DFT results

1. rhombohedral Cs3PuSe8Y3 (space group #166): r2SCAN+rVV10 calculated energy band gap 0.47 eV
2. triclinic Rb2S7Sb4 (space group #2): HSE calculated energy band gap 2.75 eV
3. LaRhN3 (space group Cmmm): HSE calculated energy band gap 0.00 eV
4. tetragonal BK2O8P2 (space group #122): HSE calculated energy band gap 0.00 eV
5. monoclinic KNaO7P2Zn (space group #14): r²SCAN calculated energy band gap 5.02 eV
6. trigonal MnO9Sb2Sr3 (space group #164): HSE calculated energy band gap 0.60 eV
7. Ca3Au2Sn4 (space group C2/m): r²SCAN calculated energy band gap 0.00 eV
8. orthorhombic CSbSc4Si (space group #63): r²SCAN calculated energy band gap 0.00 eV
9. Bi12TiO20 (space group I23): HSE calculated energy band gap 3.53 eV; vs expt.: band gap 3.1 eV (optical absorption edge)
10. CsK2PdO2 (space group Pnnm): r2SCAN+rVV10 calculated energy band gap 0.31 eV
11. tetragonal CrF6MgTl2 (space group #139): HSE calculated energy band gap 2.54 eV
12. monoclinic CsPrS4Ti (space group #11): HSE (remark: 4f levels left out) calculated energy band gap 3.10 eV